Computed values

GGA-PBE run on Ni2SbBr (P-4m2) finished: mean atomic volume = 21.1 Å3/atom
MACE-MPA-0 (machine-learned potential) run on Pd2Pt (Cmcm), at 8 GPa finished: mean atomic volume = 14.8 Å3/atom
GGA-PBEsol run on TaW2 (Fmmm), +1% uniaxial strain along [100] finished: density of states within about 0.2 eV of the Fermi energy = 0.446 states/eV per atom, mean magnitude of the group velocity on the Fermi surface = 7.815 10⁵ m/s, E_strained − E_unstrained = 1.788 meV/atom, axial stress under uniaxial loading (tensile positive) = 3.522 GPa
GGA-PBEsol run on Ru2Rh (Cmcm), -3% biaxial strain in the (100) plane finished: density of states within about 0.2 eV of the Fermi energy = 0.790 states/eV per atom, E_strained − E_unstrained = 55.49 meV/atom, average in-plane stress (tensile positive) = -22.52 GPa
rev-vdW-DF2 run on h-boron nitride (P63/mmc), +2.4% uniaxial strain along [1-100] finished: mean transverse normal strain = -0.190 %
LDA run on WC-type hafnium monosulfide finished: G_Hill = 107.9 GPa, Young's modulus (Voigt–Reuss–Hill average) = 270.2 GPa, elastic constant C11 = 268.6 GPa, elastic constant C12 = 116.2 GPa, elastic constant C13 = 135.8 GPa, elastic constant C33 = 340.4 GPa
GGA-PBEsol run on Sn3N4 (tin nitride) (P31c) finished: softest optical mode frequency at q = 0 (negative if unstable) = 56.86 1/cm
GFN1-xTB (tight binding) run on SnGe3 (P3m1), +1.5% biaxial strain in the (11-20) plane finished: E_strained − E_unstrained = 4.114 meV/atom, average in-plane stress (tensile positive) = 1.659 GPa
GGA-PBE run on V3FeSi4 (R3) finished: theoretical VBM–CBM gap = 0.00 eV
GGA-PBEsol run on Tl3SbS3 (R3m) finished: electron band mass = 0.27 m₀; vs measured: electron mass = 0.12 m_e (10 K, from exciton line shapes in wavelength-modulated reflection)
GGA-PBE run on VMo3Se5Te3 (P3m1) finished: theoretical VBM–CBM gap = 0.00 eV
GFN1-xTB (tight binding) run on GeSi5N8 (R-3m), +1.5% biaxial strain in the (0001) plane finished: mean atomic volume = 9.4 Å3/atom
PET-OMAD-S (machine-learned potential) run on Hf3Sn3N8 (R-3m) finished: formation energy = -0.84 eV atom⁻¹
GGA-PBE run on TaNbO5 (Cmcm), at 8 GPa (remark: doubtful) finished: electron band mass = 0.53 m₀
rVV10 run on CoBN2 (P-6m2) finished: electronic DOS g(EF) = 0.388 states/eV per atom, mean magnitude of the group velocity on the Fermi surface = 5.619 10⁵ m/s
GGA-PBEsol run on TiNbAlC (P-3m1), -4.5% uniaxial strain along [0001] finished: density of states within about 0.4 eV of the Fermi energy = 0.368 states/eV per atom, E_strained − E_unstrained = 22.55 meV/atom, axial stress under uniaxial loading (tensile positive) = -11.26 GPa
GGA-PBE run on WSSe, free-standing 2D crystal (remark: without LO-TO splitting) finished: highest phonon wavenumber at q = 0 (without LO–TO splitting) = 408 1/cm
GGA-PBE run on ZrTiS4 (P-4m2) finished: theoretical VBM–CBM gap = 0.25 eV
GFN1-xTB (tight binding) run on GaAl5P3As3 (P3m1) finished: mean atomic volume = 21.8 Å3/atom
r²SCAN run on Sn2SeTe (Cm) finished: crystallographic density Dx = 6.024 g/cc, mean nearest-neighbour (NN) spacing = 2.906 Å, unit-cell edge length a = 15.04 Å, lattice constant b = 4.372 Å, c-axis length = 12.60 Å, ∠(a, c) of the conventional cell = 117.6 degrees
MACE-MPA-0 (machine-learned potential) run on Cd2AsCl (P3m1), -1% uniaxial strain along [0001] (remark: doubtful: it relaxed to a cell whose proportions differ from the given one's by over 8%) finished: E_strained − E_unstrained = 0.162 meV/atom, axial stress under uniaxial loading (tensile positive) = -0.155 GPa
vdW-DF2 run on NbWSe4 (C2/m), +2% biaxial strain in the (100) plane, other dimensions held finished: theoretical VBM–CBM gap = 0.00 eV
GGA-PBEsol run on TaRu2Co3 (P3m1) finished: density of states within about 0.2 eV of the Fermi energy = 1.121 states/eV per atom, spin polarization P close to the Fermi level = -5.32 %, largest on-site spin moment = 1.245 μB
r²SCAN run on V2S3Se (P3m1) finished: density of states within about 0.4 eV of the Fermi energy = 0.239 states/eV per atom, spin polarization P close to the Fermi level = -24.32 %, largest on-site spin moment = 0.933 μB